DFT results

r²SCAN predicts that orthorhombic B2 Nb1 V1 (#38) has a B0 of 275 GPa.
r²SCAN predicts that monoclinic In1 Nb2 Ta2 (#12) has a B0 of 163 GPa.
r²SCAN gives Ti4Cu3Au (P4mm) a B0 of 149 GPa.
r²SCAN gives hexagonal Al3 Co2 Pd1 Zr3 (#189) a B0 of 140 GPa.
r²SCAN+U predicts that GaGeMoO6 (P42nm) has a B0 of 247 GPa.
r²SCAN gives Cr3Ni2Rh3 (Immm) a B0 of 196 GPa.
r²SCAN predicts that tetragonal Ga3 Ge4 Mg1 Sr2 (#115) has a B0 of 56 GPa.
r²SCAN predicts that orthorhombic B1 Fe1 Mn1 (#62) has a B0 of 217 GPa.
r²SCAN gives orthorhombic N2 Pd1 Pt1 Sr2 (#47) a B0 of 101 GPa.
r²SCAN gives AlCr3VS8 (R3m) a B0 of 68 GPa.
r²SCAN gives Mg2ZnAsN (P4/mmm) a B0 of 102 GPa.
r²SCAN gives orthorhombic Au2 Ba1 Ge1 S4 (#20) a B0 of 34 GPa.
r²SCAN predicts that tetragonal Pd1 Ti8 Zn3 (#123) has a B0 of 128 GPa.
r²SCAN predicts that hexagonal N2 P1 S1 Ti4 (#187) has a B0 of 200 GPa.
r²SCAN predicts that Mg8Pt4B (Fd-3m) has a B0 of 93 GPa.
r²SCAN predicts that orthorhombic Ge2 Sc1 Zn2 (#63) has a B0 of 89 GPa.
r²SCAN+rVV10 predicts that monoclinic Ba2 In1 S6 Ta1 (#14) has a B0 of 74 GPa.
r²SCAN gives ScPt2Au (P4/mmm) a B0 of 197 GPa.
r²SCAN+U gives orthorhombic O9 P2 U2 (#64) a B0 of 133 GPa.
r²SCAN gives orthorhombic In3 O7 Sb1 (#63) a B0 of 181 GPa.
r²SCAN gives Ru-1212 (Sr2GdCu2RuO8) (#123) a B0 of 150 GPa. Experiment gives Sr2GdCu2RuO8 (P4/mmm) a bulk modulus of 147 GPa (tetragonal, powder, Birch-Murnaghan fit to 32 GPa, with pressure derivative 8.5, synchrotron XRD).
r²SCAN predicts that hexagonal Ce2 Fe12 P7 (#174) has a B0 of 143 GPa.
r²SCAN predicts that rhombohedral Ge1 O14 Ti3 Y4 (#166) has a B0 of 207 GPa.
r²SCAN gives orthorhombic Ca2 F6 Pd1 (#64) a B0 of 86 GPa.
r²SCAN+rVV10 gives orthorhombic Ge3 Sn1 Te4 (#47) a B0 of 51 GPa. In experiments on Ge3 Sn1 Te4 (alloy, R3m), the bulk modulus is 34 GPa (resonant ultrasound spectroscopy at room temperature).
r²SCAN predicts that monoclinic Mn2 N8 Ni1 Sr8 (#12) has a B0 of 66 GPa.
r²SCAN+U gives tetragonal Cr1 Ga1 O6 Sn1 (#102) a B0 of 209 GPa.
r²SCAN predicts that orthorhombic Ir3 Rh3 Ti2 (#47) has a B0 of 285 GPa.
r²SCAN predicts that orthorhombic Ga9 Mg3 Zn2 (#71) has a B0 of 63 GPa.
r²SCAN+rVV10 predicts that orthorhombic Ba2 S5 Sn1 Zn1 (#36) has a B0 of 46 GPa.
r²SCAN gives ZrTi2NiPd3As4 (Pm) a B0 of 139 GPa.
r²SCAN gives La3Rh4Ga2Si2 (Immm) a B0 of 113 GPa.